Calculations on trigonal CsCdYF$_{6}$ [P312] with r2SCAN meta-GGA (remark: without LO-TO splitting) yield a highest phonon wavenumber at q = 0 (without LO–TO splitting) of 450 1/cm. Calculations on tetragonal TaPd$_{2}$Ni [P4/mmm] (-3.6% biaxial strain in the (001) plane, other dimensions held) with r2SCAN meta-GGA yield a calculated E$_{g}$ of 0.00 eV. Calculations on hexagonal AgAlSe$_{2}$ [P6$_{3}$/mmc] with PET-MAD-S 1.6 (machine-learned potential) yield an average volume per atom of 23.2 Å³/atom. In experiments on AgAlSe2 (I-42d), the volume is 23.83 Å³/atom (diffraction). Calculations on hexagonal CsZnP [P6$_{3}$/mmc] with WC yield an average volume per atom of 27.4 Å³/atom.